Computed values

When unstrained MnPt (tetragonal, P4/mmm) is measured, the ordered moment is 4.3 μB (for Mn, 290 K). Calculations on L10 MnPt (under biaxial strain of +0.75% in the (110) plane) with PBEsol yield a DOS within ~0.4 eV of E_F of 0.628 states/eV per atom, a highest phonon frequency at q = 0 for the cell used in the calculation of 230.9 1/cm, a largest atomic spin magnetic moment of 3.517 μB, an E_strain of 1.417 meV/atom and a direction-averaged in-plane stress σ_ip (positive for tension) of 2.208 GPa. Calculations on Ti5ZrO6 (P-62m) with LDA yield a DOS within ~0.4 eV of E_F of 0.311 states/eV per atom. With vdW-DF-cx, we obtain for Sn3TeSe8 (R-3m) ([11-20], [0001] shear strain component = +1.5%) a DOS within ~0.4 eV of E_F of 0.272 states/eV per atom, an E_strain of 0.176 meV/atom and a shear stress σ_s of 0.144 GPa. With HSE06, we obtain for VTaHfC2 (C2) a DOS within ~0.4 eV of E_F of 0.269 states/eV per atom, a highest phonon frequency at q = 0 for the cell used in the calculation of 854.1 1/cm and an alloy formation enthalpy from the Immm parent compounds HfV2C2 and HfTa2C2 of 48.94 meV/atom. With PBEsol, we obtain for TaSn2Se4Te2 (C2/m) a DOS within ~0.4 eV of E_F of 0.414 states/eV per atom. With PBEsol, we obtain for AlB2-type NbB2 (P6/mmm) a DOS within ~0.4 eV of E_F of 0.334 states/eV per atom, a directionally averaged bare plasma frequency of 8.488 eV, a Drude plasma frequency for light polarized in the basal plane of 8.355 eV, a ħω_p,c of 8.748 eV, a product of resistivity and electron mean free path, averaged over directions of 6.092 10⁻¹⁶ Ω m² and an in-plane ρλ product of 6.217 10⁻¹⁶ Ω m². With PBEsol, we obtain for Cr2Te3Se (P2_1) a DOS within ~0.4 eV of E_F of 0.572 states/eV per atom, a spin polarisation of the electronic states near the Fermi level of -4.53 %, a Hill shear modulus of 46.61 GPa, a Hill Young's modulus E_H of 115.1 GPa, a highest phonon frequency at q = 0 for the cell used in the calculation of 259.2 1/cm and a largest atomic spin magnetic moment of 2.682 μB. Calculations on ScCu2CrN (P4/mmm) with r²SCAN+SOC yield a DOS within ~0.4 eV of E_F of 0.611 states/eV per atom and a highest atom-resolved orbital moment m_L in absolute value of 0.015 μB. Experiment gives MgV2O4 (Fd-3m) an ordered moment of 0.47 μB (for V, the component along c, at a low temperature, by neutron diffraction, on a single crystal). With PBEsol+SOC, we obtain for spinel MgV2O4 (Fd-3m) (+3% biaxial strain in the (001) plane, other dimensions held) (remark: not the ground state) a DOS within ~0.4 eV of E_F of 0.653 states/eV per atom, a largest atomic spin magnetic moment of 1.821 μB and a highest atom-resolved orbital moment m_L in absolute value of 0.047 μB. Calculations on NbW3 (P4/mmm) with TM yield a DOS within ~0.4 eV of E_F of 0.403 states/eV per atom. With PBEsol, we obtain for Sn2TiZrHf4 (I4/mmm) a DOS within ~0.4 eV of E_F of 1.147 states/eV per atom, a Hill shear modulus of 46.37 GPa, a Hill Young's modulus E_H of 123.0 GPa, a C11 of 205.6 GPa, a C12 of 40.87 GPa and a C13 of 104.9 GPa. Calculations on Mo2WTaS8 (P3m1) (under biaxial strain of +0.5% in the (0001) plane) with LDA yield a DOS within ~0.4 eV of E_F of 0.185 states/eV per atom.